Calculated properties

Calculations on a two-dimensional (2D) nanosheet of Sb6STe8 (space group C2/m, monoclinic) (1-layer-thick film) with DFT (LDA) yield a hole mass (harmonic mean over directions) of 0.418 m_e. With DFT-HSE06, we obtain for Ga2InYN4 (space group I-4, tetragonal) a calculated widest gap near the Fermi level of 2.433 eV and a calculated gap between filled and empty levels of 2.433 eV. Calculations on the (001) surface of orthorhombic InS (space group Pnnm) (5.9 Å film) with PBE+D4 yield an electron affinity of 4.7 eV. Calculations on a (11-20)-oriented Al2Ga3P2As3 surface (space group R3m, rhombohedral) (thickness t = 8.0 Å) with DFT-PBE yield an electron affinity of 4.1 eV. Calculations on RuHfSr2O6 (space group I4/m, tetragonal) with DFT-PBE (remark: without LO-TO splitting) yield a highest zone-center phonon frequency of 782 cm⁻¹. Calculations on a (001)-oriented AlGaS3 surface (space group C2/m, monoclinic) (thickness t = 6.8 Å) with PET-OMAD-S (machine-learned potential) yield a surface energy of 0.7 J/m². Calculations on a neutral barium vacancy (VBa) in TaFeBa2O6 (space group P4/mmm, tetragonal) (30-atom supercell) with DFT-PBE (remark: not the ground state) yield a density of states within about 0.4 eV of the Fermi level of 0.155 states/eV per atom, a spin polarisation near the Fermi level of 28.19 %, a net spin moment of the cell of 12.84 μB and a largest spin moment on one atom of 3.662 μB. With DFT-PBE, we obtain for silicon at the nitrogen position (SiN) (site 1 of 3) in InAlSc4N6 (space group C2, monoclinic) (1 of 24 replaced) a substitution energy of 6.3 eV. Calculations on Hf3CN2 (space group P-3m1, trigonal) with DFT-PBEsol yield a density of states within about 0.4 eV of the Fermi level of 0.271 states/eV per atom. Calculations on N substituting for C (site 4 of 5) in 15R-SiC (space group R3m) (20% N) with DFT-PBEsol yield a lattice constant a of 3.080 Å, a lattice constant c of 37.27 Å, a mean distance from the doped site to its 4 nearest neighbours of 1.872 Å and a change in volume per atom of -1.405 %. Calculations on a (001)-oriented BaS2 surface (space group Cmcm, orthorhombic) (thickness t = 6.0 Å) with PBE+D3(BJ) yield a calculated band gap of 1.1 eV. In the lab, BaS2 (C2/c) shows a band gap of 2.72 eV (nanostructure, diffuse reflectance). With DFT-HSE06, we obtain for a two-dimensional (2D) nanosheet of SnZrS2Se2 (space group Pm, monoclinic) (3-layer) (remark: doubtful) an electron affinity of 6.4 eV. With HSE06@PBE, we obtain for a (001)-oriented rutile SnO2 surface (space group P42/mnm, tetragonal) (thickness t = 6.5 Å) an electron affinity of 6.1 eV. When SnO2 (P42/mnm) is measured, the electron affinity is 4.3 eV. Calculations on a (110)-oriented GaSb surface (thickness t = 4.4 Å) with DFT-PBE yield a surface energy of 0.4 J/m². With WC, we obtain for the (10-10) surface plane of moncheite (PtTe2) (thickness t = 10.5 Å) a calculated band gap of 0.0 eV. Experimentally, PtTe2 (1T monolayer, P-3m1) has a band gap of 0.51 eV (monolayer, film, scanning tunneling spectroscopy). With DFT-PBEsol, we obtain for N substituting for O (next to 2 Hf and 1 Sn) in HfSnO4 (space group I41md) (6.25% N) a net spin moment of the cell of 0.998 μB and a largest spin moment on one atom of 0.526 μB. With DFT-PBE, we obtain for a (001)-oriented MoW2Si6 surface (space group C222, orthorhombic) (thickness t = 13.2 Å) (remark: doubtful: it includes the strain energy of another functional's geometry) a surface energy of 2.0 J/m². Calculations on molybdenum at the niobium position (MoNb) in BiNbLi2O6 (space group R3, rhombohedral) (1 of 4 replaced) with DFT-PBE (remark: doubtful: the moment doesn't fit the electron count, so bands are partly filled on this k-mesh) yield a net spin moment of the cell of 0.554 μB and a largest spin moment on one atom of 0.033 μB. Calculations on HfPtSi2 (space group Pmc21) with DFT-PBE yield a volume of 17 Å³ per atom. Calculations on a (001)-oriented Ir2SbAsS2 surface (space group P21, monoclinic) (thickness t = 5.9 Å) with HSE06@PBE yield a calculated band gap of 1.0 eV. With DFT-r2SCAN, we obtain for a (11-20)-oriented In2AsSb surface (space group P3m1, trigonal) (thickness t = 8.9 Å) a calculated smallest direct gap of 1.230 eV. Measurements on InAs0.50Sb0.50 (alloy, zinc blende, F-43m) find a band gap of 0.11 eV (film, 5 K, magneto-infrared transmission). With DFT-PBE, we obtain for the (100) surface of Sr2NiWO6 (space group I4/m) (8.4 Å film) (remark: not the ground state) a largest spin moment on one atom of 1.495 μB. Calculations on a two-dimensional (2D) nanosheet of W2Se3Te with DFT-PBEsol (remark: doubtful) yield an electron affinity of 3.3 eV. With DFT-r2SCAN, we obtain for a (001)-oriented Al4Cu surface (space group Immm, orthorhombic) (thickness t = 14.0 Å) a density of states within about 0.2 eV of the Fermi level of 0.405 states/eV per atom.